Computed values

When Ca1 F1 O1 (C2/m, monoclinic) (+2.4% equibiaxial strain in (001)) is calculated with PBEsol, the V/N is 13 Å³/atom.
When Ba1 F6 Ir1 (R-3m, rhombohedral) is calculated with PBEsol, the V/N is 14 Å³/atom. Measurements on Ba1 F6 Ir1 (R-3) find a volume of 14.38 Å³/atom (293 K, diffraction).
We ran GFN1-xTB (tight binding) on Mo1 Pt7 (I4/mmm, tetragonal) and found that its V/N is 18 Å³/atom.
When B2 WMo (Pm-3m) (+1% biaxial strain in the (001) plane) is calculated with r2SCAN, the V/N is 16 Å³/atom.